Simulation summary

DFT-r2SCAN predicts that SiC (P-6m2) has a density ρ of 3.043 g/cm^3, an average distance from each atom to its closest neighbor of 1.768 Å, an a of 3.070 Å, a lattice constant c of 5.361 Å and a C-site bond length averaged over the 4 nearest neighbours of 1.831 Å. In the lab, SiC (alpha, wurtzite, P63mc) shows a density of 3.21 g/cm³ (300 K).
DFT (LDA) gives ordered In0.5Al0.5P0.5Sb0.5 (Pmm2) (on the lattice of InGaPSb) a G_VRH of 31.74 GPa, a Young's modulus (Voigt–Reuss–Hill average) of 81.62 GPa, a Poisson's ratio νH in the Hill approximation of 0.286, a longitudinal sound velocity vl (polycrystalline) of 4.767 km s⁻¹ and an aggregate shear-wave velocity VS of 2.610 km s⁻¹.
DFT-PBE gives MgZn5O6 (R3) a formation energy from the elements of -1.6 eV/atom.
SCAN predicts that Si2N2O (Cmc21) (at 4 GPa) has a calculated band gap Eg of 5.9 eV.
r2SCAN+rVV10 gives ScSb2S4I (P4/mmm) (remark: doubtful: it includes the strain energy of another functional's geometry) a formation energy from the elements of -0.7 eV/atom.
PBE+D4 predicts that ordered Mg0.25Cd0.5Zn0.25O (Pm) (-0.8% biaxial strain in the (100) plane) has a CBM effective mass of 0.14 m_e.
PET-OMat-S (machine-learned potential) predicts that BaFe2HfO6 (P4/mmm) has a lowest zone-center optical phonon frequency (negative if imaginary) of -239.6 cm-1.
SevenNet-0 (machine-learned potential) predicts that cubic HfO2 (Fm-3m) has a formation energy from the elements of -3.5 eV/atom. When HfO2 (phase not stated) is measured, the formation enthalpy is -271 kcal/mol (298 K).
DFT-PBE predicts that AgAsSe2 (R-3m) has a formation energy from the elements of -0.1 eV/atom. Experiment gives AgAsSe2 (phase not stated) a formation enthalpy of -54.4 kJ/mol (298 K, EMF).
DFT-PBE predicts that TaW2N3 (P-62c) (+2.4% biaxial strain in the (0001) plane) has a (0001) out-of-plane strain of -1.327 %.
SevenNet-l3i5 (machine-learned potential) predicts that ordered Hf0.25Zr0.75O2 (Pmm2) has a volume of 12 A^3/atom.
DFT-PBE predicts that ordered Ba0.8Ca0.2ZrO3 (Cmmm) (+2% uniaxial strain along [001], other dimensions held) has an average distance from each atom to its closest neighbor of 2.275 Å, a minimum distance from Ba to its nearest neighbors of 2.936 Å and a distance from Ba to its farthest first-shell neighbor of 3.104 Å.
MACE-MPA-0 (machine-learned potential) predicts that AuGaS2 (C2/m) has a volume of 19 A^3/atom.
DFT-PBE gives LiSbTi2S6 (R3) (+1.5% uniaxial strain along [0001]) an a of 6.253 Å, a lattice constant c of 18.11 Å, a density ρ of 3.387 g/cm^3, an average distance from each atom to its closest neighbor of 2.430 Å, a minimum distance from S to its nearest neighbors of 2.370 Å and a distance from S to its farthest first-shell neighbor of 2.825 Å.
rSCAN gives ordered Si0.5Ge0.5 (P3m1) a calculated minimum direct energy gap of 1.000 eV.
DFT-PBE predicts that LaY2LuO6 (P3m1) has a volume of 14 A^3/atom.
PET-OMat-S (machine-learned potential) gives Mn2PdNiSb2 (P-62m) an elastic constant C11 of -20.83 GPa, an elastic constant C12 of 210.2 GPa, an elastic constant C13 of 72.21 GPa, an elastic constant C33 of 96.74 GPa and an elastic constant C44 of 9.56 GPa.
WC predicts that TaAs2 (C2/m) (-0.8% biaxial strain in the (010) plane) has a calculated band gap Eg of 0.0 eV.
DFT-r2SCAN predicts that ZrWC2 (P4/mmm) (on the lattice of ZrTaC2) has a Debye characteristic temperature from elastic data of 597.2 K.
DFT-PBEsol predicts that ordered Ge1.5Si1.5N4 (P3) (+1% biaxial strain in the (11-20) plane) has a direction-averaged hole mass mh (harmonic mean) of 1.438 m_e and an average in-plane stress (tensile positive) of 3.818 GPa.
DFT-PBE gives Mn3SeO6 (R-3) (on the lattice of Mn3TeO6) a magnetic moment of 1.3 μB per atom.
r2SCAN+rVV10 gives Cr2OTeI2 (Pmm2) a formation energy from the elements of -0.7 eV/atom.
DFT-PBE gives Ga2AlN3 (Cm) (-0.75% biaxial strain in the (001) plane) a volume of 11 A^3/atom.
r2SCAN+D3(BJ) gives B2NP (Amm2) a CBM effective mass of 0.47 m_e.
DFT-PBE gives spinel HgCr2S4 a magnetic moment of 0.9 μB per atom. As measured, it has a saturation moment per atom of 0.764 μB (spinel).
DFT-PBEsol gives YZrPt4 (F-43m) a volume of 18 A^3/atom.
DFT-PBEsol predicts that cubic Laves phase MgZn2 (started as Fd-3m) has a volume of 16 A^3/atom. In experiments on MgZn2 (P63/mmc), the volume is 16.23 Å³/atom (diffraction).
DFT-PBEsol predicts that CsYO2 (P63/mmc) (at 6 GPa) has a volume of 17 A^3/atom.
GFN1-xTB (tight binding) gives ordered Sn0.375Si0.625 (P3m1) (remark: without LO-TO splitting) a highest-frequency Γ mode without LO–TO splitting of 492 cm-1.
MACE-MPA-0 (machine-learned potential) predicts that ordered Hf0.25Zr0.75SiSe (I4mm) (remark: doubtful: it relaxed to a cell whose proportions differ from the given one's by over 8%) has an elastic constant C44 of 86.33 GPa, a Poisson's ratio νH in the Hill approximation of 0.182, a longitudinal sound velocity vl (polycrystalline) of 5.527 km s⁻¹, an aggregate shear-wave velocity VS of 3.447 km s⁻¹ and a Debye characteristic temperature from elastic data of 427.9 K.
LAK predicts that YMo6S8 (R-3) (remark: doubtful) has a N(E) within ~0.4 eV of EF of 0.270 states/eV per atom.
rev-vdW-DF2 gives hP12-WB2 (P6_3/mmc) (-1.6% biaxial strain in the (10-10) plane) a N(E) within ~0.4 eV of EF of 0.260 states/eV per atom.